Simulation summary

Compound, Symmetry, System, Functional, Result, lab value
copper aluminum gallium telluride (Cu₂AlGaTe₄), "Pc, monoclinic", "(2,2) superlattice", HSE06, calculated bandgap 1.5 eV, "Cu2AlGaTe4 (alloy, I-42d): band gap 1.42 eV (nanostructure)"
tantalum molybdenum ruthenium silicide (TaMoRu₂Si₂), "Pmm2, orthorhombic", "(1,1) superlattice", PET-OMat-S (machine-learned potential), ΔE_f -0.4 eV atom⁻¹, -
SrY2Se4, P2/m, -, PET-MAD-S 1.6+D3(BJ) (machine-learned potential), ΔE_f -2.3 eV atom⁻¹, -
rock salt VN, -, -, PET-OMat-S (machine-learned potential), volume per atom 9 Å^3/atom, volume 8.77 Å³/atom (diffraction)
MgSiAsP, "I2₁2₁2₁, orthorhombic", "(1,1) superlattice", PET-MAD-S 1.6 (machine-learned potential), arithmetic mean of the Voigt and Reuss shear moduli 33.95 GPa; Hill Young's modulus E_H 86.97 GPa; ω_max(Γ) of the simulation cell 450.6 cm⁻¹; ν_VRH 0.281; polycrystalline longitudinal sound velocity 6.130 km/s; shear sound speed (polycrystalline) 3.384 km/s, -
hafnium zirconium boride (HfZrB₄), "P6/mmm, hexagonal", "(2,2) superlattice", HSE06, elastic constant C33 474.8 GPa; elastic constant C44 275.7 GPa; ν_VRH 0.122; polycrystalline longitudinal sound velocity 8.348 km/s; shear sound speed (polycrystalline) 5.478 km/s; Debye temperature from elastic constants 828.9 K, -
bcc Pd, -, -, EAM (force field), volume per atom 15 Å^3/atom, Pd (Fm-3m): volume 14.75 Å³/atom (diffraction)
Nd-Co-In compound NdCo₂In, "Pmma, orthorhombic", -, PET-OMat-S (machine-learned potential), volume per atom 19 Å^3/atom, -